Calculated properties

rigid-ion Morse (force field) predicts that Mg6GeO8 [Fm-3m] has a volume of 10 A^3/atom.
rev-vdW-DF2 predicts that Cu3Pt [Pm-3m] has an electronic density of states near the Fermi level (within about 0.4 eV) of 0.464 states/eV per atom.
DFT-HSE06 gives TiMo2TaSi4 [Pmm2] an E_f of -0.3 eV atom⁻¹.
DFT-r2SCAN gives InGaZnO4 [R3m] (-1.5% uniaxial strain along [1-100]) a lattice constant a of 3.279 Å, a lattice constant c of 25.86 Å, a volumetric mass density of 6.424 g/cm³, an average nearest-neighbor distance ⟨d_NN⟩ of 1.976 Å, a minimum first-shell coordination distance d_min of O of 1.899 Å and a longest O bond length in the first coordination shell of 2.194 Å. Experiment gives InGaZnO4 (R-3m) a density of 6.1 g/cm³ (single crystal, epitaxial film, X-ray reflectivity).
DFT-r2SCAN gives BaAg2SiS2Te2 [C2] an E_f of -0.8 eV atom⁻¹.
DFT-r2SCAN predicts that NaSrRhF6 [P312] (remark: doubtful) has an average electron effective mass of 4.75 m_e.
DFT-HSE06 gives Hg4S3Se [Pmn21] a calculated min. direct gap of 0.367 eV.
DFT-r2SCAN gives Lu2PdAg [P4/mmm] (uniaxially strained by +1.5% along [110], zero transverse strain) a lowest zone-centre optic mode frequency (negative when imaginary) of 63.31 cm^-1.
DFT-HSE06 gives Ca2Ag3AuIn2 [P-4m2] an E_f of -0.4 eV atom⁻¹.
DFT-r2SCAN predicts that PdNiSb [F-43m] (on the lattice of AuNiSb) has a net spin moment of 0.0 μB per atom.
rVV10 predicts that Ti4S5Te3 [P3m1] has a lowest zone-centre optic mode frequency (negative when imaginary) of 14.59 cm^-1.
rVV10 gives hexagonal gallium(II) sulfide a volume of 22 A^3/atom. As measured, it has a volume of 21.57 Å³/atom (diffraction).
SevenNet-l3i5 (machine-learned potential) gives RuIr5 [Cmmm] a lowest zone-centre optic mode frequency (negative when imaginary) of 87.00 cm^-1.
PET-OMat-S+D3(BJ) (machine-learned potential) gives ScSb3Se4Te2 [Pm] a volume of 28 A^3/atom.
DFT-HSE06 gives hexagonal zinc telluride [P6_3mc] ((0001) in-plane biaxial strain of -1.2%) a calculated min. direct gap of 2.284 eV. Measurements on ZnTe (P63mc) find a band gap of 2.3 eV (nanostructure, micro-photoluminescence of single nanowires at room temperature).
DD-r2SCANH predicts that CsNa2SbSe2S2 [Fmm2] has a calculated bandgap energy of 3.9 eV.
PET-OMAD-S (machine-learned potential) gives Cu3In4 [Cmmm] a Hill-averaged shear modulus G_H of 6.98 GPa, an isotropic Young's modulus in the Voigt–Reuss–Hill (VRH) scheme of 20.29 GPa, a ν_H of 0.453, a longitudinal wave velocity of the polycrystalline aggregate of 3.109 km/s, a S-wave velocity of the polycrystalline material of 0.910 km/s and a Debye temperature from elastic constants of 117.2 K.
PET-OMAD-S (machine-learned potential) predicts that Ga2Te5 [I4/m] has a Hill-averaged shear modulus G_H of 22.65 GPa, an isotropic Young's modulus in the Voigt–Reuss–Hill (VRH) scheme of 50.87 GPa, an elastic tensor component C11 of 52.62 GPa, an elastic tensor component C12 of 6.30 GPa, an elastic tensor component C13 of 5.27 GPa and an elastic tensor component C33 of 64.23 GPa.
DFT-r2SCAN predicts that LiNbOsSi [F-43m] has an orientationally averaged effective hole mass (harmonic average) of 0.472 m_e.
MACE-MPA-0 (machine-learned potential) gives Ba2OsBiO6 [R-3] (uniaxially strained by +1.5% along [1-100], zero transverse strain) (remark: not the ground state; without LO-TO splitting) a highest-frequency Γ mode without LO–TO splitting of 648 cm^-1.
DFT-HSE06 gives LaNi3Cu2 [P6/mmm] ((0001) in-plane biaxial strain of -2.4%) a calculated bandgap energy of 0.0 eV. When unstrained LaNi3Cu2 (Haucke compound, P6/mmm) is measured, the band gap is 0 eV (a metal, no gap).
DFT-PBEsol predicts that Cd2Zn3S2Se3 [R3m] (+2% biaxial strain in the (11-20) plane, other dimensions held) (remark: without LO-TO splitting) has a highest-frequency Γ mode without LO–TO splitting of 304 cm^-1.
PET-OMat-S (machine-learned potential) predicts that BeAg2SnSe4 [I-42m] has a volume of 25 A^3/atom.
mBEEF predicts that La2Ge2Se [R-3m] (pressurized to 8 GPa) has a volume of 23 A^3/atom.
HISS gives Sr2Pd2Mn2SiGe3 [C2] (remark: doubtful) a volume of 20 A^3/atom.
r2SCAN-L predicts that Ti4IrAu [P4/mmm] has a calculated bandgap energy of 0.0 eV.
DSH predicts that AlSb (aluminum antimonide) [F-43m] (under +0.75% shear between [110] and [001]) has a calculated min. direct gap of 2.290 eV. Experiment gives AlSb (F-43m) a smallest direct gap of 2.22 eV (single crystal, 300 K, p-type, electroreflectance).
AM05 predicts that InVO4 (indium vanadate) [Cmcm] has an E_f of -2.1 eV atom⁻¹.
DFT-PBEsol predicts that GeSi3O8 [C2/m] has a Debye temperature from elastic constants of 1023 K.
DFT-r2SCAN predicts that MgCdZn2Se4 [P3m1] (remark: without LO-TO splitting) has a highest-frequency Γ mode without LO–TO splitting of 310 cm^-1.
DFT (LDA) predicts that CaMgSn2O6 [Imm2] (remark: doubtful: it includes the strain energy of another functional's geometry) has an E_f of -2.4 eV atom⁻¹.
DFT-PBEsol gives InGaAlP3 [Cc] (remark: without LO-TO splitting) a highest-frequency Γ mode without LO–TO splitting of 433 cm^-1.